Calculated properties

Formula	Space group	Functional	Remark	ΔHf [eV atom⁻¹]	expt.
Pt2CoFe	Pmmm	WC	doubtful: it includes the strain energy of another functional's geometry	0.05	-
TiWCN	R3m	r²SCAN+rVV10	doubtful: it includes the strain energy of another functional's geometry	-0.82	-
WPtSe2Te2	P2/m	r²SCAN+rVV10	doubtful: it includes the strain energy of another functional's geometry	-0.14	-
Al2GaYN4	P-42m	DFT (PBEsol)	-	-1.13	-
SiGe7	P3m1	vdW-DF2	-	0.03	-
Si3Sb4	Fd-3m	LAK	doubtful: it includes the strain energy of another functional's geometry	0.52	-
CuNiY2Mg	Cmmm	PET-OMat-S (machine-learned potential)	-	-0.34	-
rock-salt CdO	-	MS2	doubtful: it includes the strain energy of another functional's geometry	-1.02	formation enthalpy -259.4 kJ/mol, or -1.344 eV/atom (298 K)
ordered Mg0.625Zn0.375O	R3m	MACE-MPA-0 (machine-learned potential)	-	-2.26	-
ZrGeO4	P-4m2	SevenNet-0 (machine-learned potential)	-	-2.25	-
WZnO3	R-3c	DFT (PBEsol)	-	-1.60	-
ordered Sn0.125Ge0.875	P3m1	DFT (PBEsol)	-	0.04	-
GaSb3Se3Te3	Cm	DFT-LDA	doubtful: it includes the strain energy of another functional's geometry	-0.12	-
Pb6Co4Ho	I-42m	DFT (PBE)	-	0.14	-
CdS	P6_3/mmc	revPBE+D3(BJ)	doubtful: it includes the strain energy of another functional's geometry	-0.63	CdS (wurtzite, P63mc): formation enthalpy -144.3 kJ/mol (298 K)
WSnTe4	P3m1	DFT-LDA	doubtful: it includes the strain energy of another functional's geometry	0.13	-
Ti2ZrTaSi4	Pmmm	DFT (PBE)	doubtful: it includes the strain energy of another functional's geometry	-0.43	-
Sn6Ge3Si	R3m	rSCAN	doubtful: it includes the strain energy of another functional's geometry	0.12	-
HfSiN2	P-6m2	rSCAN	doubtful: it includes the strain energy of another functional's geometry	-0.51	-
HfSiGe2	R3m	DFT (PBEsol)	-	0.35	-
monoclinic ZrO2	P2_1/c	r2SCAN meta-GGA	doubtful: it includes the strain energy of another functional's geometry	-3.79	formation enthalpy -1097.5 kJ/mol (baddeleyite, 298.15 K)
TiMoN	P21/c	PW91	doubtful: it includes the strain energy of another functional's geometry	-0.83	-
SiSe2	P42/mnm	r2SCAN meta-GGA	-	-0.10	SiSe2 (Ibam): formation enthalpy -180 kJ/mol (298 K, thermochemical tables)
Sc2GeSiO7	Cm	revTPSS	doubtful: it includes the strain energy of another functional's geometry	-2.89	-